When VSbO5 (space group Cc) is calculated with r2SCANh, the formation energy is -1.77 eV atom⁻¹. We ran HSE06 on CaMoO4 (space group C2/m) and found that its ε(0) is 6.8. Experimentally, CaMoO4 (scheelite, tetragonal, I41/a) has a static permittivity of 10.79 (ceramic, microwave dielectric measurement). When RbZn4P3 (space group No. 123) is calculated with HSE06, the computed lowest direct bandgap is 0.95 eV, the calculated density is 4.32 g/cm3 and the decomposition energy (negative if stable) is -19 meV atom⁻¹. When schafarzikite-type MgSb2O4 is calculated with r²SCAN, the formation energy is -1.91 eV atom⁻¹. When Mn3Al5 (space group No. 123) is calculated with r²SCAN, the magnetic moment is 0.00 μ_B/atom. When Na4SnGe2S6 (space group No. 5) is calculated with HSE06, the computed band gap Eg is 2.72 eV. Measurements on Na4SnGe2S6 (monoclinic) find a band gap of 2.06 eV. We ran HSE06 on Hg4Se3S (space group Pmn21) and found that its computed band gap Eg is 0.00 eV. We ran an independent-particle absorption spectrum (r2SCAN+rVV10, shifted to HSE06's gap) on chalcopyrite MgSnAs2 and found that its computed offset of the absorption edge above Eg is 0.11 eV, its refractive-index anisotropy at 589 nm is 0.097 and its n(589 nm) is 3.75. We ran r²SCAN on Ba4SrO5 (space group No. 87) and found that its electron-phonon coupling strength calculated with r2SCAN for 0.1 added electrons per atom is 0.29, its ω_log (r2SCAN, electron doping of 0.1 e/atom) is 20.2 meV, its superconducting Tc from an anisotropic r2SCAN calculation with 0.1 extra electrons/atom is 0.0 K and its Tc at 0.1 e/atom electron doping (r2SCAN) is 0.0 K. When the (100) surface of TiSn2O4 (space group P42/mbc) is calculated with r2SCAN+rVV10, the γ_surf is 0.48 J/m2. We ran optB86b-vdW on Y3Ge2 (space group P4/mbm) and found that its average volume per atom is 24.0 Å3/atom. When MgFeCr4O8 (space group No. 216) is calculated with r²SCAN, the computed band gap Eg is 0.66 eV.